First-principles data

Crystal	Space group	observed	Functional	Result
monoclinic Zn2Ge2SbP3	C2, #5	-	DD-RSH-CAM with spin-orbit coupling	calculated band gap 1.31 eV
LaRhO3	Cmcm	LaRhO3 (Pnma): volume 12.43 Å³/atom (294 K, diffraction)	DFT (r2SCAN)	cell volume per atom 12.3 Å^3/atom